Calculated properties

Crystal; Symmetry; Case; Functional; Result; experiment
RbSi3As3; Pmn21; -; r²SCAN; "rigidity modulus 17 GPa; elastic modulus 43 GPa"; -
MnVCs2H6; Fm-3m; -; r²SCAN; total magnetic moment per atom 0.8 μ_B/atom; -
LuK3Br6; C2/c; -; HSE06; computed band gap 5.5 eV; -
sulvanite-type TaCu3Te4; -; -; r2SCAN+rVV10; incompressibility 38 GPa; -
CrAu2; P6/mmm; -; PBE; total magnetic moment per atom 0.0 μ_B/atom; -
Cr2MoVGe; R3m; without spin polarization; r²SCAN; volume 13 A^3/atom; -
Rh3W; P63/mmc; -; PBE; incompressibility 287 GPa; -
Ac2CoScO6; R-3; no spin; r2SCAN+U; heat of formation -3.2 eV atom⁻¹; -
FeNiNa2O4; P2/m; -; HSE06; electronic band gap at the HSE06 level 0.98 eV; -
Os2Ru2Ni3O12; C2/m; -; PBE; total magnetic moment per atom 0.0 μ_B/atom; -
ZrVSi; I4/mmm; -; r²SCAN; volume 16 A^3/atom; ZrVSi (P4/nmm): volume 16.41 Å³/atom (diffraction)
VNbO2F4; P1; -; r2SCAN+rVV10; volume 14 A^3/atom; -